Calculated properties

compound	symmetry	system	experiment	theory	remark	result
Y3VO7	C2221	-	-	hybrid DFT (HSE06)	-	calculated width of the largest electronic gap close to E_F 3.058 eV; calculated gap between the highest occupied and lowest unoccupied levels 3.058 eV
tetragonal Cs5AuBr4	I4/mmm, no. 139	-	-	SCAN+rVV10	-	electron band mass 0.53 m_0
hexagonal ZrAgAl	P-62m, no. 189	(10-10) facet, 17.6 Å film	-	DFT (PBEsol)	-	WF 3.80 eV
In8As2PSb5	Cm	-	-	N12	-	formation energy referenced to the Cm phases of In8P3Sb5 and In8As3Sb5 0.459 meV atom⁻¹
L12 Ni3Fe	-	Ni-site Bi, 1 in 24	-	OFR2	doubtful: it includes the strain energy of another functional's geometry	substitution energy 2.41 eV
cubic TiTaNbRh	F-43m, no. 216	(110) facet, 6.7 Å film	-	DFT (PBEsol)	-	WF 4.49 eV
Nb2Ni2GeSi	Pmc21	-	-	vdW-DF-cx	doubtful: it includes the strain energy of another functional's geometry	E_f -0.64 eV atom⁻¹
tetragonal TiNbMoAl5	P4/mmm, no. 123	neutral Al antisite on the Mo site, 32-atom cell, from the pure elements	-	rev-vdW-DF2	doubtful: it includes the strain energy of another functional's geometry	E_f -0.88 eV
Rh2Sn	Pnma	(001) surface, 4.0 Å film	-	hybrid DFT (HSE06)	-	WF 4.50 eV
tetragonal Zr2MoGe2	P4/mbm, no. 127	(100) facet, 6.8 Å film	-	HISS+SOC	-	WF 3.95 eV
rhombohedral Li2HfCl6	R-3, no. 148	two-dimensional (2D) nanosheet, 2 layers	-	HISS	-	electron affinity (EA) 3.28 eV
orthorhombic BaCa2Au2	Cmc21, no. 36	neutral Ca vacancy (4-fold site), 30-atom cell	-	DFT (r2SCAN)	-	average outward displacement of the defect's nearest neighbors 0.308 angstrom; greatest distance moved by any host atom 0.549 angstrom
tetragonal Sc5SnBi4	I4/m, no. 87	(100) facet, 9.4 Å film	-	DFT (LDA)	-	density of states within about 0.2 eV of the Fermi energy 0.506 states/eV per atom
YbPd3	Pm-3m	-	-	DFT (r2SCAN)	-	C11 159.9 GPa; C12 112.8 GPa
trigonal HfTiN	P3m1, no. 156	neutral Ti antisite on the Hf site, 27-atom cell	-	r2SCAN+SOC	-	density of states within about 0.4 eV of the Fermi energy 0.705 states/eV per atom
cubic BaIrGe	P213, no. 198	(001) facet, 10.1 Å film	-	vdW-DF	doubtful: it includes the strain energy of another functional's geometry	surface energy γ 0.96 J m-2
monoclinic Fe5Pd7	C2/m, no. 12	(100) facet, 19.8 Å film	-	DFT (PBEsol)	-	density of states within about 0.2 eV of the Fermi energy 0.816 states/eV per atom; spin polarization ratio near the Fermi energy -58.27 %; maximum atom-resolved spin moment 3.182 Bohr magnetons
W2RuIr4Cu	P3m1	(11-20) surface, 4.1 Å film	-	BLYP	-	WF 3.97 eV
orthorhombic Cu3PSe4	Pmn21, no. 31	Cu-site B (site 2 of 2), 8.33% B	undoped Cu3PSe4 (Pmn21): band gap 1.35 eV (optical band gap)	hybrid DFT (HSE06)	-	calculated width of the largest electronic gap close to E_F 0.564 eV; calculated gap between the highest occupied and lowest unoccupied levels 0.331 eV
tetragonal ScCo4Al3	P4/mmm, no. 123	neutral Sc vacancy, 32-atom cell, from the pure elements	-	hybrid DFT (HSE06)	doubtful: it includes the strain energy of another functional's geometry	E_f 3.71 eV
rhombohedral Pb2ZrNbO6	R3m, no. 160	Pb-site Bi (site 1 of 2), 1 in 8	-	hybrid DFT (HSE06)	doubtful: a missing or small moment may come from starting with too little spin, or none	density of states within about 0.4 eV of the Fermi energy 0.128 states/eV per atom
monoclinic La3YNi8	Cm, no. 8	neutral Ni vacancy (site 1 of 4), 36-atom cell	-	hybrid DFT (HSE06)	-	density of states within about 0.4 eV of the Fermi energy 0.443 states/eV per atom
rhombohedral K2H6PbO6	R-3, no. 148	O-site P, 1 in 24	-	DFT (r2SCAN)	doubtful: two programs disagree under PBEsol	maximum atom-resolved spin moment 0.132 Bohr magnetons
orthorhombic CdHg4Zn2Te7	Imm2, no. 44	-	-	DFT (r2SCAN)	-	unit-cell edge length a 4.539 angstrom; lattice parameter b 4.539 angstrom; unit cell dimension c 45.34 angstrom